Calculated properties

According to r²SCAN+rVV10, Mn2Ni2Be (space group I4/mmm, tetragonal) has a volume of 11 Å³ per atom.

According to r²SCAN+rVV10, CuAuS4 (space group P2_1/m, monoclinic) has a volume of 19 Å³ per atom.

At the r²SCAN+rVV10 level, Cs2SnI3Br3 (space group R3m) shows a volume of 40 Å³ per atom.

According to r2SCAN, FrCs2AgAt4 (space group Cm, monoclinic) has a volume of 52 Å³ per atom.

At the r²SCAN+U level, MnBrCl (space group Pmn2_1, orthorhombic) shows a volume of 25 Å³ per atom.

At the r2SCAN level, lithium ozonide (space group Imm2, orthorhombic) shows a volume of 10 Å³ per atom. Experimentally, it has a volume of 9.78 Å³/atom (diffraction).

At the PBE level, nitratine (NaNO3) (space group R-3c) shows a volume of 13 Å³ per atom. In the lab, it shows a volume of 12.28 Å³/atom (diffraction).

According to PBE, Ni2Mn3F10 (space group C2/m) has a volume of 12 Å³ per atom.

According to r2SCAN, Mn3Cr2O8 (space group P-1, triclinic) has a volume of 11 Å³ per atom.

At the r²SCAN+U level, CoMnFe4O8 (space group F-43m, cubic) shows a volume of 11 Å³ per atom.

According to r²SCAN+U, CrMoO4 (space group I4_1md, tetragonal) has a volume of 11 Å³ per atom.

According to r2SCAN, V3Sn (space group Cmcm) (no spin) has a volume of 15 Å³ per atom. Measurements on V3Sn (Pm-3n) find a volume of 14.99 Å³/atom (diffraction).

According to r2SCAN, Th2Pt5In4 (space group P3m1, trigonal) has a volume of 22 Å³ per atom.

According to r2SCAN, Ta2MoBC (space group Cmcm, orthorhombic) has a volume of 12 Å³ per atom.

According to r2SCAN, Ba2Cd (space group I4/mmm, tetragonal) has a volume of 47 Å³ per atom. As measured, Ba2Cd (I4/mmm) has a volume of 46.23 Å³/atom (diffraction).

According to r2SCAN, LuFeBe4 (space group P-6m2) (no spin) has a volume of 12 Å³ per atom.

At the r2SCAN level, Na5InS4 (space group Pmn2_1, orthorhombic) shows a volume of 24 Å³ per atom.

According to r2SCAN, Fe3Pt (space group I4/mmm, tetragonal) has a volume of 13 Å³ per atom. Experimentally, Fe3Pt (Pm-3m) has a volume of 14.49 Å³/atom (diffraction).

At the HSE06 level, Ac3AgSnS7 (space group P6_3, hexagonal) shows a volume of 30 Å³ per atom.

According to r2SCAN, Zr2MnFe3 (space group P6_3/mmc, hexagonal) has a volume of 15 Å³ per atom.

At the HSEsol level, LiTlHgTe2 (space group I-4m2, tetragonal) shows a volume of 29 Å³ per atom.

At the r²SCAN+U level, ferrous chromate (space group I-4, tetragonal) shows a volume of 19 Å³ per atom.

According to r2SCAN, LaSbSiO6 (space group P2_1/m, monoclinic) has a volume of 13 Å³ per atom.

According to r2SCAN, NbRh3B (space group Pm-3m, cubic) has a volume of 14 Å³ per atom.